{"compound": "Al2CoNi", "space_group": "P4/mmm", "method": "DFT (PBEsol)", "volume [Å³/atom]": 11.5}
{"compound": "GeS4Sb2", "system": "2D sheet, in-plane ε_xx = ε_yy = +0.5%", "method": "DFT (PBEsol)", "remark": "doubtful", "mean in-plane stress, positive in tension [N/m]": 0.550}
{"compound": "Ag2Cu4Ni", "space_group": "I4mm", "system": "under 12 GPa", "method": "DFT (PBEsol)", "change in volume [%]": -6.411}
{"compound": "H2MgO5Te", "space_group": "C2/c", "method": "r2SCAN meta-GGA", "lowest optical phonon at the zone centre (negative if imaginary) [cm⁻¹]": 55.46}
{"compound": "Al2SSe", "space_group": "P-6m2", "system": "at the lattice parameters of Ga2SeS", "method": "PBE+D3(BJ)", "remark": "without LO-TO splitting", "highest zone-center phonon [cm-1]": 477}
{"compound": "Ti", "space_group": "Fm-3m", "method": "DFT (PBEsol)", "lattice constant a [Å]": 4.049, "density [g/cm³]": 4.789, "mean distance to the nearest neighbour [Å]": 2.863, "experimental value": "Ti (fcc, Fm-3m): a = 4.116 Å (film, nanostructure, nanocrystalline, ECR plasma sputtered on NaCl, X-ray and electron diffraction); Ti (α, P63/mmc): density 4.506 g/cm³"}
{"compound": "IMoP", "space_group": "P-6m2", "system": "under 2 GPa", "method": "rev-vdW-DF2", "lattice constant a [Å]": 3.362, "lattice constant c [Å]": 12.26, "density [g/cm³]": 7.027, "mean distance to the nearest neighbour [Å]": 2.612, "shortest distance from I to its first shell of neighbours [Å]": 2.791, "longest distance from I to its first shell of neighbours [Å]": 2.791}
{"compound": "AlGaP2", "space_group": "P3m1", "method": "GLLB-SC", "electron effective mass [m_e]": 0.38}
{"compound": "Fe3Co5", "space_group": "Pmm2", "system": "-0.75% uniaxial strain along [001]", "method": "MACE-MPA-0 (machine-learned potential)", "energy relative to the unstrained cell [meV/atom]": 0.409, "uniaxial stress, positive in tension [GPa]": -1.527}
{"compound": "PtSe4Sn", "space_group": "P-3m1", "method": "r2SCAN meta-GGA", "density of states within about 0.2 eV of the Fermi level [states/eV per atom]": 0.109}
{"compound": "In", "space_group": "C2/m", "method": "revPBE+D3(BJ)", "calculated band gap [eV]": 0.00, "experimental value": "In (I4/mmm): band gap 0 eV (a metal, no gap)"}
{"compound": "NbReS8W2", "space_group": "Pmm2", "method": "GFN1-xTB (tight binding)", "remark": "doubtful: it relaxed to a cell whose proportions differ from the given one's by over 8%", "bulk modulus [GPa]": 59}
{"compound": "AuBiTe2", "space_group": "P3m1", "method": "PET-OMAD-S (machine-learned potential)", "formation energy [eV/atom]": 0.08}
{"compound": "Cd4HgRh2Si", "space_group": "R3m", "method": "PET-OMAD-S (machine-learned potential)", "volume [Å³/atom]": 19.2}
{"compound": "Zn2SSe", "space_group": "P3m1", "method": "PBE+D3(BJ)", "hole mass (harmonic mean over directions) [m_e]": 0.344}
{"compound": "Se3Sn2Te3Ti", "space_group": "P3m1", "method": "r2SCAN+rVV10", "density of states within about 0.2 eV of the Fermi level [states/eV per atom]": 0.351}
{"compound": "Br3Cs2I3Sn", "space_group": "Fmm2", "system": "under biaxial strain of +0.75% in the (001) plane", "method": "DFT (PBE)", "lattice constant a [Å]": 11.69, "lattice constant b [Å]": 11.81, "lattice constant c [Å]": 11.69, "density [g/cm³]": 4.139, "mean distance to the nearest neighbour [Å]": 3.067, "shortest distance from I to its first shell of neighbours [Å]": 2.890}
{"compound": "C2InNb", "space_group": "P63mc", "method": "DFT (PBEsol)", "remark": "doubtful", "mean electronic relative permittivity": 16.06, "long-wavelength refractive index (mean over directions)": 4.007}
{"compound": "CoMnRh6", "space_group": "P-6m2", "method": "DFT (PBE)", "magnetic moment [μB/atom]": 0.04}
{"compound": "IrRu3", "space_group": "P-3m1", "system": "(11-20)-plane biaxial strain: +2%, cell clamped out of plane", "method": "SCAN", "density of states within about 0.2 eV of the Fermi level [states/eV per atom]": 0.829}
{"compound": "CaO6SrTi2", "space_group": "I-42m", "system": "+0.5% uniaxial strain parallel to [110]", "method": "r2SCAN meta-GGA", "energy relative to the unstrained cell [meV/atom]": 0.201, "uniaxial stress, positive in tension [GPa]": 1.357}
{"compound": "Ge2SeTe", "space_group": "Cm", "system": "Cm-type order, 39% pairs of dissimilar atoms", "method": "PET-OMat-S (machine-learned potential)", "bulk modulus [GPa]": 30, "experimental value": "Ge2SeTe (alloy, R3m): bulk modulus 43 GPa (synchrotron powder XRD in a diamond anvil cell)"}
{"compound": "C2Na2Pd", "space_group": "P-3m1", "system": "under biaxial strain of +1% in the (0001) plane", "method": "DFT (PBEsol)", "lowest optical phonon at the zone centre (negative if imaginary) [cm⁻¹]": 84.79}
{"compound": "GePt4Si3", "space_group": "R3m", "method": "DFT (PBEsol)", "remark": "without LO-TO splitting", "highest zone-center phonon [cm-1]": 340}